Crystal & Space group & System & Method & Remark & Result & experimental value \\
\hline
xenon & P6$_3$/mmc & pressurized to 1.5 GPa & HSE06+D3 & - & calculated energy gap 7.49 eV & Xe (Fm-3m) at ambient pressure: band gap = 9.33 eV (limit of the j=3/2 exciton series) \\
VWMo$_2$S$_6$Se$_2$ & P1 & - & rVV10 & - & average volume per atom 18.9 Å³/atom & - \\
selenium & Cmcm & - & rVV10 & - & average volume per atom 29.9 Å³/atom & Se (P21/c): volume = 29.25 Å³/atom (150 K, diffraction) \\
SrLaAg$_2$Si$_2$ & P-3m1 & - & r2SCAN & - & density of electronic states g(E) within roughly 0.2 eV on either side of the Fermi level 0.419 states/eV per atom; free-carrier plasma energy averaged over all directions 3.240 eV; intraband plasma frequency ω$_p$ (E ∥ ab) 3.939 eV; Drude ħω_p (c-axis component) 0.680 eV; direction-averaged ρλ 27.14 10⁻¹⁶ Ω m²; resistivity–mean free path product in the basal plane 18.36 10⁻¹⁶ Ω m² & - \\
Ba$_3$Ga$_2$WO$_9$ & P-3m1 & - & LDA & doubtful & hole eff. mass (directional harmonic avg.) 1.246 m₀ & - \\
SrMn$_2$Sb$_2$ & P-3m1 & - & PBEsol & not the ground state & average volume per atom 24.9 Å³/atom & - \\
InGa2P3 & Cmc21 & -1.2% biaxial strain in the (100) plane & r2SCAN & without LO-TO splitting & ω$_{max}$(Γ) 395 cm⁻¹ & - \\
SrHfPt & P4/nmm & - & WC & - & density of electronic states g(E) within roughly 0.2 eV on either side of the Fermi level 0.872 states/eV per atom & - \\
Ga$_2$Al$_3$P$_2$As$_3$ & R3m & - & LDA & - & conduction-band effective mass 0.34 m₀ & - \\
Lu2AsBi & R-3m & - & r2SCAN & - & average volume per atom 26.1 Å³/atom & - \\
Ra$_3$Sr$_3$SO$_5$ & Cm & - & PBEsol & doubtful & conduction-band effective mass 0.29 m₀ & - \\
Na2YBiTe4 & P2/m & +2% biaxial strain in the (100) plane, other dimensions held & HSE06 & - & calculated direct gap E$_g$,dir 1.985 eV & - \\